Task: estimate the PBEsol+D3(BJ)-ATM result for Na2LiAs9 [C2/m].
Answer: volume 19.9 Å³/atom

Q: What does PET-OMAD-S (machine-learned potential) give for orthorhombic B2 N1 P1 [Pmc2_1, No. 26] (-3.6% biaxial strain in the (100) plane)?
A: The volume is 8.1 Å³/atom.

Task: estimate the PET-OMat-S (machine-learned potential) result for trigonal Ba1 O6 Ta2 [P-31m, No. 162].
Answer: volume 16.1 Å³/atom

Q: What does SG4 give for hexagonal In2 Ir1 [P-62m, No. 189]?
A: The volume is 18.8 Å³/atom.

Q: What does GGA-PBEsol give for rhombohedral Cd1 S7 Zn6 [R3m, No. 160]?
A: The volume is 19.9 Å³/atom.

Task: estimate the HSE result for rhombohedral Al1 Fe2 Pd2 [R-3m, No. 166].
Answer: volume 14.1 Å³/atom

Q: What does PET-MAD-S 1.6 (machine-learned potential) give for orthorhombic F4 Li1 Rh1 [Cmmm, No. 65] (+2.4% uniaxial strain along [010])?
A: The volume is 11.3 Å³/atom.

Q: What does GGA-PBEsol give for BaAlGaB2O7 [R3] (-1.2% uniaxial strain along [11-20])?
A: The volume is 15.1 Å³/atom.

Q: What does PET-OMat-S+D3(BJ) (machine-learned potential) give for trigonal Bi1 Br1 S1 [P3m1, No. 156]?
A: The volume is 29.6 Å³/atom.
As measured, Bi1 Br1 S1 (Pnma) has a volume of 26.00 Å³/atom (diffraction).

Task: estimate the GGA-PBEsol result for tetragonal Cu1 Mg1 Zn2 [I-4m2, No. 119].
Answer: volume 14.2 Å³/atom

Task: estimate the DFT-LDA result for trigonal Al1 Ga1 In1 N3 [P3m1, No. 156] (at 5 GPa).
Answer: volume 11.7 Å³/atom

Task: estimate the r2SCAN+D3(BJ)-ATM result for orthorhombic C1 Cl1 F3 [Cmc2_1, No. 36] (at 6 GPa).
Answer: volume 12.1 Å³/atom